First-principles data

Hf2Ta3MoC6 (P-3m1)
functional: SCAN
remark: doubtful: it includes the strain energy of another functional's geometry
ΔH_f: -0.68 eV/atom

WPtHg (P4/nmm)
functional: rev-vdW-DF2
near-Fermi-level density of states (DOS, window half-width ≈ 0.2 eV): 0.476 states/eV per atom

TiNbCo10 (C2/m)
functional: r2SCAN meta-GGA
remark: doubtful
computed VBM–CBM gap: 0.00 eV

Cu2CrInO4 (C2/m)
functional: r²SCAN0
remark: not the ground state
largest local magnetic moment (spin contribution): 2.934 μ_B

Ga4Al2N3P3 (C222)
functional: GGA-PBEsol
bulk elastic modulus: 120 GPa

HfRu2Ga (Immm)
functional: HSE06 hybrid DFT
near-Fermi-level density of states (DOS, window half-width ≈ 0.4 eV): 0.640 states/eV per atom

Zr2VAuN (P4/mmm)
functional: GGA-PBEsol
ΔH_f: -0.98 eV/atom

Ni2In-type CaH2 (P63/mmc), started as Cmcm
functional: SCAN+rVV10
ΔH_f: -0.64 eV/atom
observed: CaH2 (Pnma): formation enthalpy = -186.2 kJ/mol (298 K)

Ti3TaZn2 (P-3m1), constrained to the Ti3TaSn2 lattice
functional: GGA-PBEsol
remark: doubtful
bulk resistivity at room temperature: 167.7 μΩ cm

SrPb2Te3 (P-3m1)
functional: GGA-PBEsol
min. optical phonon freq. at Γ (imag. as negative): 46.12 cm^-1

ZnN6 (P21/c), (001) plane strained biaxially by +2%, remaining dimensions unchanged
functional: optB88-vdW
computed minimum direct energy gap: 3.837 eV

CN (Pnnm), +1% axial strain in the [010] direction
functional: r2SCAN meta-GGA
volume: 6.2 Å3/atom

SbTeS (P-1)
functional: HSE06 hybrid DFT
remark: doubtful: the cell's symmetry or starting geometry may have kept it from a lower structure
volume: 30.0 Å3/atom

HfSnS4 (P2/m)
functional: r²SCAN+D3(BJ)
cell parameter a: 5.927 Å
length of lattice vector b: 3.635 Å
length of lattice vector c: 6.375 Å
ρ_calc: 5.145 g/cm^3
⟨d_NN⟩: 2.544 Å
avg. distance from Hf to its 6 NNs: 2.555 Å

BaZrN2 (P4/nmm), external pressure of 4 GPa
functional: HSE06 hybrid DFT
computed minimum direct energy gap: 2.022 eV
observed: BaZrN2 (P4/nmm) at ambient pressure: smallest direct gap = 1.99 eV (298 K, diffuse reflectance)

Hf2N (dihafnium nitride) (P-3m1)
functional: SevenNet-0 (machine-learned potential)
ΔH_f: -1.36 eV/atom